DFT results

We ran DFT-PBEsol on Al_Zn (next to 3 S and 1 Se) in rhombohedral Zn2SSe in R3m, #160 (on 1 of 14 sublattice sites) and found that its a-axis lattice constant is 3.921 Å, its unit cell dimension c is 19.08 Å, its doped-site bond distance d_avg, averaged over the 4 nearest neighbours is 2.349 Å and its change in average atomic volume is 1.871 %.
When a neutral Ge vacancy (site 4 of 5) in SiGe7 in Amm2 (32-atom cell, Si-rich) is calculated with DFT-PBE (remark: doubtful), the E_f is 2.24 eV.
We ran DFT-PBEsol on neutral V_O (next to 2 Ti) in tetragonal Sr2TiTaO6 in P4/mmm, #123 (30 atoms per supercell) and found that its density of states within about 0.4 eV of the Fermi energy is 0.287 states/eV per atom.
When the monoclinic Mg5ZnO6 (100) surface in C2/m, #12 (12.7 Å thin film) is calculated with DFT-PBEsol, the ionisation energy is 5.06 eV.
We ran PW91 on TiO2(B) in C2/m (remark: doubtful: it includes the strain energy of another functional's geometry) and found that its E_form is -3.19 eV/atom. Experiment gives TiO2 (phase not stated) a formation enthalpy of -944.7 kJ/mol, or -3.264 eV/atom (298 K).
When neutral Cd_i in trigonal Cd3SSeTe in P3m1, #156 (24-atom supercell, elemental reference states) is calculated with PBE+D3 (remark: doubtful: it includes the strain energy of another functional's geometry), the E_f is 1.73 eV.
We ran PET-OMat-S (machine-learned potential) on cubic NaSc3HgSb4 in P-43m, #215 and found that its E_form is -0.29 eV/atom.
When monoclinic Sn2SiGe7 in Cm, #8 is calculated with DFT-PBEsol, the density of states within about 0.4 eV of the Fermi energy is 0.066 states/eV per atom and the mixing energy relative to SnGe4 and SnSi4 in the C2/m structure is 5.838 meV atom⁻¹.
We ran DFT-PBE on the 2H-copper(I) gallium oxide (11-20) surface in P6_3/mmc, #194 (7.6 Å thin film) and found that its calculated minimum direct band gap is 0.590 eV. In the lab, bulk CuGaO2 (Pna21) shows a band gap of 1.47 eV (powder, diffuse reflectance absorption edge).
When rhombohedral InAlS3 in R32, #155 is calculated with hybrid DFT (HSE06), the calculated largest energy gap near the Fermi level is 2.312 eV and the calculated electronic gap between occupied and empty levels is 2.312 eV.
When the tetragonal CdZn2S3 (100) surface in I-4m2, #119 (7.9 Å thin film) is calculated with PET-MAD-S 1.6+D3(BJ) (machine-learned potential), the E_surf is 0.64 J/m2.
We ran optB86b-vdW on monoclinic BiSbSeTe2 in C2/m, #12 (remark: doubtful: it includes the strain energy of another functional's geometry) and found that its E_form is -0.24 eV/atom.
We ran DFT-PBEsol on Ga2Al2PAs3 in P-4m2 (under +0.5% of biaxial strain in the (001) plane (on the ordered crystal's own axes)) and found that its calculated largest energy gap near the Fermi level is 1.109 eV and its calculated electronic gap between occupied and empty levels is 1.109 eV.
When a neutral Li vacancy in ferroelectric LiNbO3 in R3c (40-atom cell, from the pure elements) is calculated with DFT-PBE, the E_f is 5.03 eV.
We ran DFT-PBE on hexagonal PbHCl in P6_3/mmc, #194 and found that its calculated energy band gap is 0.00 eV.
We ran PET-OMat-S+D3(BJ) (machine-learned potential) on orthorhombic BeCdHg2Zn4Se4Te4 in Fmm2, #42 and found that its E_form is -0.38 eV/atom.
When the trigonal Cd2SeTe (11-20) surface in P3m1, #156 (4.4 Å thin film) is calculated with DFT-PBEsol, the ionisation energy is 5.70 eV.
We ran DFT (r2SCAN) on monoclinic Al3In5Ga2As4Sb6 in Pm, #6 and found that its mixing energy relative to In4GaAs2Sb3 and Al4GaAs2Sb3 in the Cm structure is 5.689 meV atom⁻¹.
When the B2 iron monoaluminide (110) surface (8.0 Å thin film) is calculated with DFT (LDA), the density of states within about 0.2 eV of the Fermi energy is 1.108 states/eV per atom, the near-E_F spin polarization is -60.07 % and the highest spin magnetic moment among all atomic sites is 1.725 μ_B.
We ran hybrid DFT (HSE06) on a two-dimensional structure of ZrSe2 (zirconium(IV) selenide) and found that its calculated energy band gap is 1.18 eV.
When the LiNbO3-type lithium metatantalate (11-20) surface (10.3 Å thin film) is calculated with DFT-PBEsol, the CBM depth below vacuum is 3.42 eV.
We ran DFT-PBEsol on the orthorhombic Ni2CuSn (100) surface in Ama2, #40 (8.5 Å thin film) and found that its workfunction is 4.78 eV.
We ran DFT-PBE on Ge_Si (site 2 of 2) in α-trisilicon tetranitride (on 1 of 12 sublattice sites) and found that its a-axis lattice constant is 7.847 Å, its unit cell dimension c is 5.685 Å, its doped-site bond distance d_avg, averaged over the 4 nearest neighbours is 1.836 Å and its change in average atomic volume is 1.566 %.
We ran PET-OMat-S+D3(BJ) (machine-learned potential) on cubic Cs4Sn3PbBr12 in Im-3m, #229 and found that its elastic-constant Debye temperature T_D is 141.7 K.
We ran DFT-PBEsol on the fluorite-type nickel disilicide (111) surface (15.6 Å thin film) and found that its E_surf is 1.21 J/m2.
We ran rev-vdW-DF2 on the monoclinic Sn5Sb (010) surface in Cm, #8 (6.0 Å thin film) (remark: doubtful) and found that its density of states within about 0.2 eV of the Fermi energy is 0.429 states/eV per atom.
We ran PBE+D3 on Ga_Si (site 2 of 2) in orthorhombic Si3GeO8 in Cmmm, #65 (on 1 of 6 sublattice sites) and found that its calculated largest energy gap near the Fermi level is 3.665 eV and its calculated electronic gap between occupied and empty levels is 0.000 eV.
We ran PET-OMat-S+D3(BJ) (machine-learned potential) on neutral V_Sc (site 2 of 2) in rhombohedral Sc3Al2N5 in R-3m, #166 (40-atom supercell, elemental reference states) and found that its E_f is 9.23 eV.
When tetragonal MgCdGe2P4 in I-4, #82 is calculated with DFT-PBEsol, the mean clamped-ion dielectric constant is 11.05 and the long-wavelength index of refraction (isotropic average) is 3.325.
We ran MACE-MPA-0 (machine-learned potential) on triclinic SnSi2GeO8 in P-1, #2 and found that its aggregate shear-wave velocity V_S is 5.158 km s⁻¹ and its elastic-constant Debye temperature T_D is 804.3 K.
When the L10 NiPt (110) surface in P4/mmm, #123 (7.7 Å thin film) is calculated with DFT-PBE, the density of states within about 0.2 eV of the Fermi energy is 1.619 states/eV per atom, the near-E_F spin polarization is -54.77 % and the highest spin magnetic moment among all atomic sites is 0.835 μ_B.
When a neutral Al vacancy (site 2 of 2) in GaAl2Sb3 in P3m1 (24-atom cell, from the pure elements) is calculated with DFT (LDA) (remark: doubtful: it includes the strain energy of another functional's geometry), the E_f is 2.55 eV.